- ordered Ga0.2Al0.8As [I-4]: HSE06@PBE calculated band gap 2.15 eV
- ordered Cd0.5Zn0.5S0.5Se0.5 [R3m], on the lattice of HgZnSSe: revPBE calculated band gap 1.11 eV; vs experiment: Cd0.5Zn0.5S0.5Se0.5 (wurtzite, P63mc): band gap 2.43 eV (film, 300 K, optical transmission)
- In5AlP5As [P3m1]: r²SCAN calculated band gap 0.94 eV
- Cs2SiF6 [Fm-3m]: PBE0@PBE calculated band gap 10.23 eV